Computed values

HSE12s predicts that MnTiF6 (P-1) (-3% biaxial strain in the (010) plane, other dimensions held) (remark: doubtful) has an average electron effective mass of 6.41 m_0.

PBEsol predicts that Co4Ga3Sn (R-3m) has an E_f of -0.20 eV per atom.

r2SCAN gives Li4ZrS4 (I-42m) an E_f of -1.54 eV per atom.

PBEsol+DMFT predicts that Cr2Ru3Rh3Hg4 (Pmmm) has a largest persistent d-electron local moment in the paramagnet of 0.984 Bohr magnetons, a largest unscreened (instantaneous) d-shell local moment of 2.233 Bohr magnetons and a quasiparticle mass enhancement of 1.661.

LDA predicts that Fe2Pd3Ni3 (Pmmm) (-3% biaxial strain in the (001) plane) has a total magnetic moment per atom of 1.11 μB per atom.

MS1 predicts that BaSrBi2O6 (Cm) has an E_onset (α = 10 μm⁻¹) of 0.990 eV, a R(589 nm) of 11.67 %, a refractive index at 589 nm of 1.949, an imaginary part of the refractive index at 589 nm of 0.361, a refractive index at 193 nm of 1.824 and an imaginary part of the refractive index at 193 nm of 1.287.

WC predicts that KF2H (R-3m) has a theoretical E_g of 6.90 eV.

HISS predicts that Fe13Ge3 (Pm-3m) has a D(E) averaged from about 0.4 eV below to about 0.4 eV above E_F of 0.232 states/eV per atom, a spin polarisation near the Fermi level of -7.17 % and a maximum local spin moment of 3.192 Bohr magnetons.

PBEsol+DMFT predicts that Rh (+2% uniaxial strain along [110], other dimensions held) has a largest persistent d-electron local moment in the paramagnet of 0.140 Bohr magnetons, a largest unscreened (instantaneous) d-shell local moment of 1.329 Bohr magnetons and a quasiparticle mass enhancement of 1.237.

PET-OMAD-S+D3(BJ) (machine-learned potential) predicts that TiSOCl6 (P-1) has an atomic volume of 22.6 Å³/atom.

SCAN0 gives NaInO2 (I-42d) a theoretical E_g of 3.81 eV. When NaInO2 (rhombohedral delafossite, R-3m) is measured, the band gap is 3.9 eV (powder, diffuse reflectance spectroscopy).

HSE06 predicts that CrCoPt6 (P4mm) (-2% biaxial strain in the (001) plane) has a total magnetic moment per atom of 0.00 μB per atom.